Computed values

chalcopyrite silver aluminum selenide by LDA => softest optical mode frequency at q = 0 (negative if unstable) 20.19 cm^-1
tetragonal B2Te5 (I4/m) by AM05 => theoretical energy gap 0.68 eV
rhombohedral ordered Ga0.5Al0.5N (R3m) by PBEsol => a-axis length 3.139 Å, cell parameter along the c axis 15.38 Å, D_calc 4.736 g/cm³, mean nearest-neighbour distance 1.905 Å, shortest interatomic distance involving Ga 1.936 Å
WSSe, two-dimensional (2D) nanosheet, -0.75% equibiaxial in-plane strain by HSE06 => theoretical energy gap 2.35 eV
orthorhombic GeSi4C4Sn (Imm2), +1% isotropic strain within the (001) plane by PBE => largest C–ligand distance in the first coordination shell 1.965 Å, out-of-plane strain ε⊥ for the (001) orientation -0.640 %
orthorhombic CaMgOS (Pmmm) by MACE-MPA-0 (machine-learned potential) (remark: without LO-TO splitting) => highest phonon wavenumber at q = 0 (without LO–TO splitting) 552 cm^-1
orthorhombic Sr2ScNbO6 (Amm2) by PBE => electron band mass 0.94 m_e
tetragonal ordered W0.5Mo0.5O3 (P4mm) by PBE (remark: doubtful: it includes the strain energy of another functional's geometry) => enthalpy of formation -2.02 eV per atom
cubic TiGe (F-43m), at the lattice parameters of SnGe by PBEsol (remark: without LO-TO splitting) => highest phonon wavenumber at q = 0 (without LO–TO splitting) 192 cm^-1
tetragonal CdZn3SeTe3 (P4/mmm) by PBEsol => enthalpy of formation -0.19 eV per atom
rhombohedral MnBi2Te4 (R-3m), +4.5% strain along [11-20], no Poisson relaxation by PBE+D3(BJ) (remark: not the ground state) => largest atomic spin magnetic moment 4.276 Bohr magnetons, strain energy 12.74 meV atom⁻¹, uniaxial stress (tension positive) 2.812 GPa; vs measured: unstrained MnBi2Te4 (R-3m): ordered moment 4.04 μB (for Mn, 10 K, neutron powder diffraction)
monoclinic In2GaAlO6 (Cm) by PBEsol+D3 (remark: doubtful: it includes the strain energy of another functional's geometry) => enthalpy of formation -1.98 eV per atom
monoclinic Si4GeC2Sn (Pm), Pm configuration, 71% heteroatomic pairs by PBE => cell volume per atom 16.8 Å^3/atom
cubic Cu3Bi (Fm-3m) by PET-OMat-S (machine-learned potential) => enthalpy of formation 0.29 eV per atom
orthorhombic GeSi2O6 (C222), +1% strain along [100], no Poisson relaxation by r2SCAN => mean nearest-neighbour distance 1.626 Å, shortest Si–X distance (X in the first shell) 1.612 Å, largest Si–ligand distance in the first coordination shell 1.614 Å
tetragonal BAl2N2As (I-4m2) by LDA => D_calc 3.974 g/cm³, mean nearest-neighbour distance 1.891 Å, a-axis length 2.763 Å, cell parameter along the c axis 18.36 Å, mean B-site bond distance (CN = 4) 1.621 Å
CdHgPCl (Pmm2), +2.4% biaxial strain in the (010) plane by PBEsol+D3 => theoretical smallest valence-to-conduction band gap at the same k-point 1.080 eV
InPN2 (P3m1) by PBE => N(E) within ~0.2 eV of EF 0.231 states/eV per atom, mean Fermi velocity ⟨vF⟩ 4.894 10⁵ m/s
monoclinic HfZr2TiN4 (C2/m) by PET-MAD-S 1.6 (machine-learned potential) => enthalpy of formation -1.94 eV per atom
monoclinic NbS2Cl2 (C2/m), ε_[100] = -2.4%, uniaxial by r2SCAN+D3(BJ) => electron band mass 2.34 m_e
NaO (P4/mmm) by r2SCAN => cell volume per atom 10.2 Å^3/atom; vs measured: NaO (P-62m): volume 12.48 Å³/atom (diffraction)
trigonal AuBiS2 (P3m1) by PBEsol => enthalpy of formation 0.03 eV per atom
orthorhombic TiSn3O8 (Immm), -4.5% strain along [100], no Poisson relaxation by rigid-ion Morse (force field) (remark: without LO-TO splitting) => highest phonon wavenumber at q = 0 (without LO–TO splitting) 927 cm^-1
Ni3Cu4 (C2/m), +1.5% uniaxial strain along [010], other dimensions held by PBE => magnetization M 0.05 μB/atom